- ScAgZn$_{2}$ [#216]: PET-OMat-S (machine-learned potential) volume 17.1 A^3/atom
- Li$_{6}$TaBiO$_{8}$ [#42]: MACE-MPA-0 (machine-learned potential) volume 10.3 A^3/atom
- LiCo$_{6}$Ge$_{6}$ [#191]: MACE-MPA-0 (machine-learned potential) volume 13.0 A^3/atom; vs observed: volume = 13.12 Å³/atom (diffraction)
- trigonal Te [#152]: SevenNet-l3i5 (machine-learned potential) volume 35.4 A^3/atom; vs observed: volume = 34.00 Å³/atom (diffraction)
- Sr$_{2}$CrNbO$_{6}$ [#225]: LDA+U (remark: not the ground state) volume 11.9 A^3/atom
- Bi$_{8}$Se$_{5}$S [#12]: rev-vdW-DF2 volume 30.3 A^3/atom
- W$_{2}$RuIr [#12]: PET-OMAD-S (machine-learned potential) volume 14.6 A^3/atom
- K$_{4}$In$_{4}$As$_{3}$P [#1]: PET-MAD-S 1.6+D3(BJ) (machine-learned potential) volume 29.9 A^3/atom
- Co$_{5}$NiCu [#160]: DFT (r2SCAN) volume 10.9 A^3/atom
- CaB$_{4}$ [#62]: vdW-DF2 volume 10.1 A^3/atom
- Rb$_{6}$Na$_{2}$Au$_{4}$BiSb$_{3}$ [#8]: DFT-PBEsol volume 34.0 A^3/atom
- HfZr3Ni2Ge2Si2 [Cm]: SevenNet-l3i5 (machine-learned potential) volume 16.5 A^3/atom
- Ta$_{2}$WB$_{2}$ [#127]: PET-OMat-S (machine-learned potential) volume 12.3 A^3/atom
- MgSc2Hf [R-3m]: SevenNet-0 (machine-learned potential) volume 24.0 A^3/atom
- CoSn$_{4}$ [#68]: MACE-MPA-0 (machine-learned potential) volume 22.6 A^3/atom
- Bi$_{4}$Se$_{4}$TeS [#12]: rev-vdW-DF2 volume 29.4 A^3/atom